DFT results

Within PBEsol, the band of the symmetric C-H stretch of CH2 bonded to two C (mixed with the symmetric C-H stretch of CH2 bonded to C and Si; one mode per cell) at the reacting site after the step Si-H* + Si(nPr)(OMe)3 → Si-Si(nPr)(OMe)2* + MeOH on Si(100)-(2×1) with the dangling bond of each dimer atom saturated by H (1.2 nm² surface cell) (remark: not checked against measurements; the product may have lower forms) is found to have an infrared intensity per cell for polarization perpendicular to the surface of 12 km/mol.
Within HSE06 on r2SCAN+rVV10 geometries, ZrO2 + 6.25 at.% Ce (cation basis), orthorhombic Pbca, antipolar (epitaxially strained to the (001) plane of the polar phase at 0% biaxial strain, in its own lowest-energy orientation, single Zr30Ce2O64 SQS) (remark: not checked against measurements) is found to have an energy above the polar Pca2_1 film of -2.1 meV per formula unit.
Within RPBE + a wind-force scattering model, the exchange of a solute Ru atom with a neighboring Nb vacancy in Nb (space group Im-3m) (migration path of 2.86 Å, initial-to-final site vector (0.5, 0.5, 0.5) in crystal coordinates) (remark: the same calculation in r2SCAN missed its lab check; its sign is often wrong in transition metals) is found to have an electromigration wind-force coefficient K, Z*_wind × ρ, with j parallel to the jump vector (negative = force in the direction of electron flow) of 101 μΩ cm.
cation–anion codoped Pca2₁ Hf0.5Zr0.5O2 (Ta on 6.25% of cation sites, N on 3.12% of anion sites) (cell relaxed to zero stress, single Hf15Zr15Ta2O62N2 SQS, all units switched together through Pbcm, oxygen penetrating the cation planes) was studied in r2SCAN+rVV10, where its average anion displacement during polarization switching, measured against the cations equals 0.692 angstrom and its effective charge of an anion over its travel equals -2.03 e.
Si incorporated on the Ga sublattice paired with N incorporated on the O sublattice (SiGa–NO) in ZnGaInO4 (space group P2/m) (Ga and Zn ordered in rows, charge +1, spin 1/2, on the O site with 2 Ga and 2 Zn at a mean 2.03 Å, about C1 symmetry, nucleus: O with 1 Si at 1.69 Å and 3 In at 2.27 to 2.32 Å, 2.6 Å from the atom with the most spin) was studied in HSE06, where its isotropic part of the ¹⁷O hyperfine tensor equals -9.89 MHz, its anisotropic ¹⁷O hyperfine coupling constant b (A∥ = a + 2b) equals -7.18 MHz, its ¹⁷O NQCC equals -2.39 MHz, its asymmetry parameter η equals 0.30, its site spin magnetisation (Voronoi-cell integration) equals 0.039 electrons and its integrated s spin density inside the atomic PAW sphere equals 0.001 electrons.
Within r2SCAN+rVV10, a surface Ge atom (bonded to 3 Ge, and to Mo of the adsorbate; 0.5 Å below the adsorbate-free surface's top heavy atom) beside intact adsorbed MoO2Cl2 on clean Ge(100)-p(2×2) surface with asymmetric dimers (surface coverage 0.78 nm⁻²) is found to have a min. Ge-Ge bond distance of 2.44 angstrom, a d_max(Ge–Ge) of 2.48 angstrom and a r(Ge_surf–Mo_ads) of 2.75 angstrom.
Within B2GP-PLYP-D3(BJ)//ωB97X-D3(BJ), the gas-phase ion-pair formation e⁻ + GeMe3(NH2) → GeMe3⁺ + NH2⁻ + e⁻ (remark: not checked against measurements) is found to have an Eth (thermochemical, 0 K) of 9.39 eV.
MoCl on Mo(110) with 7.1 preadsorbed Cl atoms per nm² (supercell area of 1.12 nm²) was studied in r2SCAN+rVV10//rev-vdW-DF2 (remark: the same calculation in rev-vdW-DF2 missed its lab check on clean surfaces), where its formation energy E_f with respect to solid molybdenum and gaseous HCl and H2 equals 0.11 eV and its adsorption energy relative to that on the clean surface (positive = destabilized) equals 0.91 eV.
A neutral Al atom on Ga's site in bare A face of GaAs(111) reconstructed with 2×2 periodicity (1.66 nm² supercell) was studied in rev-vdW-DF2//r2SCAN+rVV10 (remark: r2SCAN+rVV10 missed its lab check), where its segregation energy from the fifth atomic layer to the top atomic layer (negative if favourable) equals 0.28 eV and its segregation energy from the fifth to the third atomic layer (negative if favorable) equals 0.00 eV.
W diffusion by exchange with a vacancy in MoSi2 (space group I4/mmm) (substituting for Mo, as a complex with a vacant Mo site) was studied in PBEsol on r2SCAN geometries (remark: not checked against measurements; a structure wasn't relaxed in its final electronic state; activation energies built on it missed their lab check), where its migration barrier within the (001) plane equals 6.64 eV, its upper limit on the migration energy for diffusion in all three dimensions equals 9.09 eV and its highest transition-state energy among the impurity hops, referenced to the ground-state impurity–vacancy complex equals 6.64 eV.
An O atom (bonded to 1 In and 2 Zn; 3.73 Å from the defect) at an O vacancy (charge +2; the missing O was bonded to 1 In and 2 Zn; nearest metals In at 2.4 Å, Zn at 2.4 Å, Zn at 2.7 Å, In at 3.6 Å and In at 3.7 Å) in a-In-Zn-O (cation ratio In:Zn = 5:1) was studied in HSE06 on r2SCAN geometries (remark: such values missed their lab check; a learned potential made the glass), where its ¹⁷O quadrupolar coupling constant C_Q equals 5.36 MHz.
Within PBE0-D3(BJ)/SMD//B3LYP-D4, OH⁻-induced P–F cleavage of the [PH(O)2-F]⁻ anion in water (3 extra explicit H2O, [etchant] = 1 M, direct route, no adduct) (remark: this method missed its lab check; continuum solvation is poor at so high a charge) is found to have a G_rel of the reactant complex (RC) at 25 °C, with the infinitely separated reactants set to zero of 29.9 kJ/mol, a Gibbs free energy of the transition state (P–O formation, P–F cleavage) relative to the separated reactants at 25 °C of 85.5 kJ/mol and a Gibbs free energy of the product complex relative to the separated reactants at 25 °C of -40.7 kJ/mol.
The reaction AlMe2(OiPr) → AlMe(OiPr)* + Me* (AlMe2(OiPr) = isopropoxodimethylaluminium) at a full inhibitor layer of acetic acid (bound by AcOH → C2H3O2* + ½ H2; 7.6 per nm²) on pristine Ru(0001) (supercell area 1.57 nm², p_gas = 10 Pa) was studied in transition-state theory on optB88-vdW//r2SCAN+rVV10 (remark: not checked against measurements; from a constrained structure, not a true saddle; with estimated vibrations), where its log10 of the rate constant from the adsorbed state in s⁻¹ at 250 °C equals -31.2.
Within r2SCAN+rVV10 with HSE06 band edges, Cr on As's site in α-As2Te3 (space group C2/m) (on the 4i site with 6 Te neighbours at a mean 2.87 Å, with the pure elements as reservoirs) (remark: not checked against measurements) is found to have a formation energy with the Fermi level at midgap of -1.20 eV and a defect charge state q (EF at midgap) of 0.00 e.
Experimentally, RuZn3 (I4/mmm) has a volume of 13.80 Å³/atom (293 K, diffraction). RuZn3 (space group I4/mmm) was studied in rev-vdW-DF2, where its atomic volume equals 14 Å3/atom.
Within PBE0-D3(BJ)//ωB97X-D3(BJ), gaseous RuFCl⁺ (quartet, cation of: chlorofluororuthenium) is found to have a spin-state splitting E_sextet − E_quartet (no ZPE) of 0.04 eV.
The reaction Sn* + 4 CH3OH(g) → Sn vacancy holding 4 H + Sn(OCH3)4(g) at a top Sn atom (originally bonded to 5 O) on clean rutile SnO2(110) surface (1.29 nm² supercell) was studied in RPBE//r2SCAN+rVV10 (remark: r2SCAN+rVV10 missed its lab check on which materials etch; sensitive to the slab's thickness), where its net reaction energy per atom removed equals -0.13 eV.
the isolated neutral P–Br diatomic system (lowest electronic state found, relative to the separated-atom limit) was studied in scalar-relativistic r2SCAN (remark: not checked against measurements), where its pair potential V(r) at r = 0.2 Å equals 9873.0 eV, its pair potential V(r) at r = 0.25 Å equals 6111.9 eV, its pair potential V(r) at r = 0.3 Å equals 3964.5 eV, its pair potential V(r) at r = 0.35 Å equals 2701.3 eV, its pair potential V(r) at r = 0.4 Å equals 1926.9 eV and its pair potential V(r) at r = 0.45 Å equals 1425.5 eV.
Within PBE0-D3(BJ)//ωB97X-D3(BJ), the gas-phase ion-pair formation e⁻ + GaCl(NMe3) → GaCl⁻ + NMe3⁺ + e⁻ (remark: not checked against measurements) is found to have an Eth (thermochemical, 0 K) of 7.88 eV.
wurtzite-structure GaN with 8.33% of its cation sites occupied by Gd ((0001) film, equibiaxial strain +3%, one SQS realization (Ga44Gd4N48), lowest unconstrained path found for polarization switching in 48 f.u.) was studied in r2SCAN+rVV10 (remark: not checked against measurements), where its energy barrier for polarization reversal equals 86.5 meV per formula unit.
Within HISS, a Ge dangling bond (backed by two Si and one Ge) near the interface of SiO2 on relaxed Si0.75Ge0.25(001) (0.9 Å into the Si0.75Ge0.25 from interface 1) (remark: one site in one model; the same calculation in HSE06 failed its lab check on Si and SiC) is found to have an effective Hubbard correlation energy U of the defect at charge 0 of 0.96 eV.
The reaction O-[C3H9Si]* + MoOF4 → O-MoOF3* + [C3H9Si]F at a full inhibitor layer of (dimethylamino)trimethylsilane (bound by SiMe3(NMe2) + H* → SiC3H9* + C2H7N; 2.8 per nm²) on amorphous SiO2 film surface with an areal OH density of 4.1/nm² (supercell area 1.45 nm², p_gas = 10 Pa) was studied in transition-state theory on ωB97M-V//r2SCAN+rVV10 (remark: not checked against measurements; an unconfirmed saddle; one patch of a glass that a learned potential made; the separated products may be too high; the slab has a lower form; with estimated vibrations), where its log10 of the net rate per site in s⁻¹ at 250 °C, ignoring competing reactions equals -6.7, its log10 of the net rate per site in s⁻¹ at 400 °C, ignoring competing reactions equals -5.4 and its log10 of the net rate per site in s⁻¹ at 550 °C, ignoring competing reactions equals -4.5.
Cl incorporated on the C sublattice (ClC) in 4H-SiC (space group P63mc) (4H polytype, charge 0, spin 1/2, on the hexagonal site of C, about Cs symmetry, nucleus: C with 4 Si at 1.83 to 1.90 Å, 1.83 Å from the atom with the most spin) was studied in r2SCAN on HSE06 geometries (remark: in a test radical the isotropic part was over 25% off the all-electron value), where its isotropic ¹³C hyperfine coupling constant equals 26.0 MHz and its b(¹³C) (where A∥ = a + 2b) equals 2.69 MHz.
Within ωB97M-V/C-PCM//B3LYP-D4, aqueous-phase scission of the silicon–germanium bond in Si(GeH3)F2-GeH3 (a molecular model for SiGe) by the F⁻ ion (3 additional explicit H₂O, etchant at 1 mol L⁻¹, associative reaction path) (remark: this method missed its lab check) is found to have a Gibbs free energy of the product complex relative to the separated reactants at 25 °C of -119.4 kJ/mol.